formula  space group  case  method  remark  highest-frequency Γ mode without LO–TO splitting [1/cm]  expt.
Sn<sub>2</sub>TiS<sub>3</sub>Se<sub>3</sub>  P3m1  -  optB88-vdW  without LO-TO splitting  321  -
Cd<sub>3</sub>ZnSe<sub>4</sub>  Amm2  +2.4% shear strain between [010] and [100]  r²SCAN  without LO-TO splitting  195  -
K₂AgOBr  P4/mmm, no. 123  fixed K₂NaOBr cell  PBEsol  without LO-TO splitting  296  -
PdCu<sub>2</sub>  C2/m  at 2 GPa  PBEsol  without LO-TO splitting  257  -
Al<sub>2</sub>TeSe<sub>4</sub>  I4/m  -3% uniaxial strain along [110], other dimensions held  PBEsol  without LO-TO splitting  403  -
ε-InSe  P-6m2  -  LDA  without LO-TO splitting  231  highest zone-centre phonon = 226 cm⁻¹ (Raman scattering)
SrCa2SSe2  Immm  -2.4% biaxial strain in the (001) plane  r²SCAN  without LO-TO splitting  257  -
Hf<sub>2</sub>Ti<sub>2</sub>GeSi  P4mm  -  PBEsol  without LO-TO splitting  356  -
NiSi2  Fm-3m  -  GFN1-xTB (tight binding)  without LO-TO splitting  185  -
MgSe<sub>2</sub>  R-3m  +1.2% biaxial strain in the (0001) plane  LDA  without LO-TO splitting  274  -
Ca<sub>2</sub>CuO<sub>3</sub>  Immm  +1% uniaxial strain along [001]  r²SCAN  without LO-TO splitting  672  unstrained Ca2CuO3 (Immm): highest zone-centre phonon = 670 cm⁻¹ (powder, FTIR transmission)
YCu2Al  R-3m  -  PBEsol  without LO-TO splitting  309  -
PtRh<sub>2</sub>  I4/mmm  -  PBEsol  without LO-TO splitting  231  -
Cd<sub>2</sub>HgS<sub>2</sub>Te  P3m1  -  PET-OMAD-S (machine-learned potential)  without LO-TO splitting  286  -
Te<sub>3</sub>SeO<sub>8</sub>  C2  at 8 GPa  r²SCAN  without LO-TO splitting  819  -
N<sub>3</sub>Cl  Cmc2<sub>1</sub>  -  rVV10  without LO-TO splitting  2069  -
HfAuGa  F-43m  -  PBEsol  without LO-TO splitting  176  -
ScNiAs  F-43m  -  PBEsol  without LO-TO splitting  270  -
GeSc<sub>2</sub>STe<sub>3</sub>  R3m  -  r²SCAN+rVV10  without LO-TO splitting  288  -
K<sub>2</sub>Cd<sub>2</sub>OSe<sub>2</sub>  C2/m  +3% biaxial strain in the (010) plane, other dimensions held  HSE06  without LO-TO splitting  541  -
Ba<sub>5</sub>SSe<sub>4</sub>  Immm  +1.6% uniaxial strain along [010]  r²SCAN  without LO-TO splitting  196  -
PbTe<sub>2</sub>  I4/mcm  +6.75% shear strain between [110] and [001]  LDA  without LO-TO splitting  165  -
CuAl  Pm-3m  +1.6% biaxial strain in the (001) plane  r²SCAN  without LO-TO splitting  266  -
W2TiMoTe8  P-6m2  +1.5% uniaxial strain along [11-20]  r²SCAN+rVV10  without LO-TO splitting  296  -
SrCa<sub>2</sub>Se<sub>3</sub>  P-3m1  -  r²SCAN  without LO-TO splitting  253  -
B₂Ru₂Tb  I4/mmm, no. 139  -0.5% uniaxial strain parallel to [110]  PBEsol  without LO-TO splitting  565  -
Ga<sub>5</sub>P<sub>4</sub>As  I-4  -  PBEsol  without LO-TO splitting  382  -
Cs2AgAuTe2  P-6m2  -1% uniaxial strain along [0001]  PBEsol  without LO-TO splitting  144  -
Ni<sub>4</sub>SnSiO<sub>8</sub>  F-43m  at 8 GPa  rigid-ion Morse (force field)  without LO-TO splitting  973  -
BaMg<sub>2</sub>N<sub>2</sub>  P-3m1  at 12 GPa  PBEsol  without LO-TO splitting  527  -
V<sub>2</sub>In  I4/mmm  -2% biaxial strain in the (001) plane  N12  without LO-TO splitting  301  -
Sc<sub>6</sub>O  P-31m  -  PBEsol  without LO-TO splitting  376  -